HfZrN2O (I4mm, #107), +1% uniaxial deformation along [110] | DD-r2SCANH | computed smallest direct gap 3.612 eV
Ag9Pt (P4/mmm, #123) | PET-OMat-S (machine-learned potential) | shear modulus (Hill average) 25.71 GPa | Young's modulus (Hill average) 70.86 GPa | elastic constant C11 144.1 GPa | elastic constant C12 60.79 GPa | elastic constant C13 87.45 GPa | elastic constant C33 111.9 GPa
Sr2Cd2SiGe (P4mm, #99) | WC | density of states within about 0.2 eV of the Fermi level 0.217 states/eV per atom
Tl2ZrBr5I (I4mm, #107) | PBEsol | formation energy -1.24 eV per atom
Rb2Ga2SiGe (P-6m2, #187), (0001) biaxial strain, ε = +3% | PBEsol (remark: without LO-TO splitting) | highest zone-center phonon 301 cm⁻¹
SrAl2S4 (I422, #97) | r2SCAN | formation energy -1.70 eV per atom
CdHg2Zn2O5 (R3m, #160) | r2SCAN | volume 14.7 Å³ per atom
Cd3Zn4Se7 (R3m) | SevenNet-l3i5 (machine-learned potential) (remark: without LO-TO splitting) | highest zone-center phonon 207 cm⁻¹
Ca2SnO4 (Pbam, #55) | r2SCAN | volume 13.0 Å³ per atom; vs observed: volume 13.02 Å³/atom (diffraction)
CaLaZnNbO6 (P1, #1) | RS-DDH | computed band gap 5.27 eV
Hf2MoIn (P4/mmm, #123) | PET-OMat-S (machine-learned potential) | volume 20.3 Å³ per atom
Mg2SnPbS2Se2 (Cm, #8), -2% uniaxial deformation along [001] | HSE06 | computed band gap 1.55 eV
PtGe2 (Fm-3m) | PBEsol | density of states within about 0.2 eV of the Fermi level 0.433 states/eV per atom | mean Fermi velocity 7.214 10⁵ m/s | shear modulus (Hill average) 16.21 GPa | Young's modulus (Hill average) 46.81 GPa | elastic constant C11 163.8 GPa | elastic constant C12 127.3 GPa
LaIrGa5 (P4/mmm, #123) | MACE-MPA-0 (machine-learned potential) | elastic constant C44 57.15 GPa | Poisson's ratio (Hill average) 0.234 | longitudinal speed of sound in a polycrystal 4.403 km/s | transverse speed of sound in a polycrystal 2.594 km/s | elastic Debye temperature 314.9 K
Al4PAs3 (P-4m2) | GFN1-xTB (tight binding) | bulk modulus 69 GPa
TiVSn2O8 (Immm, #71) | HSE03 | magnetic moment 0.08 μB per atom
antifluorite Li2Te, (001) in-plane biaxial strain of -1.5%, no out-of-plane cell relaxation | r2SCAN | lowest optical phonon at the zone centre (negative if imaginary) 264.8 cm⁻¹ | mean electronic relative permittivity 4.600 | long-wavelength refractive index (mean over directions) 2.145 | birefringence (extraordinary less ordinary index) 0.007
α-GeSe (Pnma, #62), +1% uniaxial deformation along [010] | HSE06 | computed smallest direct gap 1.488 eV; vs observed: unstrained GeSe (Pnma): smallest direct gap 1.15 eV (single crystal, room-temperature absorption)
C3BrN (P2_1/m, #11) | LDA (remark: doubtful: it relaxed to a cell whose proportions differ from the given one's by over 8%; without LO-TO splitting) | highest zone-center phonon 2295 cm⁻¹
Ba2Pd3Ga (Pmm2, #25) | PBEsol | density of states within about 0.2 eV of the Fermi level 0.467 states/eV per atom | shear modulus (Hill average) 18.84 GPa | Young's modulus (Hill average) 50.95 GPa | Poisson's ratio (Hill average) 0.352 | longitudinal speed of sound in a polycrystal 3.372 km/s | transverse speed of sound in a polycrystal 1.612 km/s
SrB2O4 (Cccm, #66) | PBEsol | bulk modulus 102 GPa
Sc2As (P4/nmm, #129) | vdW-DF-cx | density of states within about 0.2 eV of the Fermi level 0.777 states/eV per atom
Ti2CuAg3 (P-6m2, #187) | optB88-vdW | formation energy 0.05 eV per atom
Nb5Fe (P4/mmm, #123) | r2SCAN+rVV10 | volume 16.8 Å³ per atom